First-principles data

ordered Ba₀.₂₅Ca₀.₇₅Au (P2/c); DFT-PBE; ΔHf: -0.77 eV atom⁻¹
Al2O3: the α-Al2O3(0001) surface with 2 Cl and 2 H added, structure 08b7dd; our DFT code (PBEsol); E − E_start: -0.01 eV
Cu with 0.072% Ti, 120 nm grains and Σ5(100) twist boundaries; PBE activation and segregation energies in a Korhonen-type stress, solute and void model; log₁₀ of the time to failure in hours: 2.34
ordered W₀.₅Mo₀.₅C (P-6m2); DFT-r2SCAN; ΔHf: -0.16 eV atom⁻¹
SmNiSb2 (P4/nmm), (001) surface; RPBE; ΔE‡(CO* dissociation, RPBE): 2.26 eV; RPBE activation energy for CO dissociation from the gas phase: 1.59 eV; dissociative chemisorption energy of CO with fragments on neighbouring sites at the RPBE level: 0.24 eV; ETS for CO dissociation in RPBE: 1.59 eV; DFT-RPBE adsorption energy Ead of molecularly adsorbed CO: -0.66 eV
ordered Mg₂.₅Hg₀.₅Pd₂Pt (P4mm), (110) slab; DFT-r2SCAN; E_surf: 1.27 J/m^2
In₂Ir₂La₃Si₂ (P-4m2); DFT-PBEsol; net magnetic moment μ: 0.00 μ_B/atom
ThSi2 (I41/amd); r2SCAN+rVV10; crystallographic density Dx: 7.83 g/cm3; energy above the lowest-energy combination of other phases: 14 meV atom⁻¹; cohesion energy: 5.99 eV atom⁻¹; total density of states (TDOS) at EF: 0.68 per eV per atom; vs measured: density = 7.96 g/cm³ (α)
4H-SiC grown at T = 2200 °C with anion share 1 and doped with Ga to 10^20.65 cm^-3; HSE06 defect energies in mass action (remark: in holes, at the solubility limit); log₁₀(doping limit/cm⁻³): 17.57
BeK₂Br₄ (P2₁/m); DFT-r2SCAN; net magnetic moment μ: 0.00 μ_B/atom
Ba2Se2S (Cc); r2SCAN+rVV10; calculated band-gap energy: 1.29 eV
BaDy2NiO5 (Immm); DFT-r2SCAN; ΔHf: -3.09 eV atom⁻¹
PaRaN₂ (R-3m), (10-14) slab; DFT-r2SCAN; E_surf: 0.66 J/m^2
TbKF₄ (I4₁/amd); DFT-r2SCAN; average volume per atom: 15.1 Å³/atom
SrTiTeO6 (P312), (11-22) surface, against: Si; band alignment (HSE06, as a correction to r2SCAN+rVV10); HSE06 electron injection barrier from Si: 0.64 eV; VBO relative to Si (HSE06, positive for a VBM below that of Si): 2.54 eV; min(CBO, VBO) vs. Si (HSE06): 0.64 eV
AcCaI₅ (P2/m); DFT-HSE06; calculated band-gap energy: 3.11 eV
Ni₃MgB (Pm-3m); DFT-r2SCAN; crystallographic density Dx: 6.26 g/cm3; cohesion energy: 4.60 eV atom⁻¹; total density of states (TDOS) at EF: 0.632 per eV per atom
zirconium nitride bromide (Pmmn); HSE06+D3; ΔHf: -1.80 eV atom⁻¹
Al₅Be₄B₁₁O₂₈ (P2); DFT-r2SCAN; crystallographic density Dx: 3.09 g/cm3; energy above the lowest-energy combination of other phases: 25 meV atom⁻¹; cohesion energy: 6.61 eV atom⁻¹
Br-Si-NH-Si(O)-OCH₃ dimer structure at a strain of −1.9%; VASP (PBE, half hole); Si 2p core-level shift of the left atom: 1.38 eV; Si(2p) core-electron binding energy shift at the right atom: 1.80 eV
ordered SnBi₂Te₀.₅Se₀.₅ (R3m); r2SCAN+rVV10; net magnetic moment μ: 0.00 μ_B/atom
GaP with 1×10¹³ cm⁻³ Zn at +0.6% strain; VASP (r2SCAN); impurity ionization energy: 52.6 meV; RMS radius: 2.16 nm
SrRu2C2 (Fddd); DFT-r2SCAN; net magnetic moment μ: 0.00 μ_B/atom
Pb solute in Ag under −0.8 GPa at T = 100 °C; DFT-PBEsol (remark: positive pressure is hydrostatic tension); solute-vacancy binding energy Eb: 0.259 eV; solute–vacancy exchange migration energy Em: 0.334 eV; relaxation volume per solute atom: 8.71 Å^3
Ga₃InPAs₃-on-GaAs stack (GaAs strain +0%, anion-first sequence); HSE06 with PBE spin-orbit shift and PBE potential alignment (remark: positive if it keeps its carrier in the second material); conduction band edge discontinuity at the interface: -0.123 eV
half-Heusler SnNiTh; DFT-r2SCAN; average volume per atom: 23.5 Å³/atom; vs measured: volume = 23.35 Å³/atom (diffraction)
YLiTe₂ (I4₁/amd); r2SCAN+rVV10; average volume per atom: 28.7 Å³/atom
Co₂Sm₃Ge₄ (C2/m); DFT-r2SCAN (remark: 4f levels left out); calculated band-gap energy: 0.00 eV
In₂Ba₃O₅Cl₂ (I4/mmm); DFT-HSE06; calculated band-gap energy: 2.92 eV
lead tellurite (I4mm); rev-vdW-DF2; crystallographic density Dx: 6.65 g/cm3; energy above the lowest-energy combination of other phases: 155 meV atom⁻¹; vs measured: PbTeO3 (plumbotellurite): density = 7.16 g/cm³ (X-ray)
Al₂Ir₂Ba (P4/nmm), (001) slab; DFT-r2SCAN; work function φ: 2.00 eV
Si: the Si(001) surface with 2 O and 4 H added, and 2 Si removed, structure d40ba4; our DFT code (PBEsol); E − E_start: -5.05 eV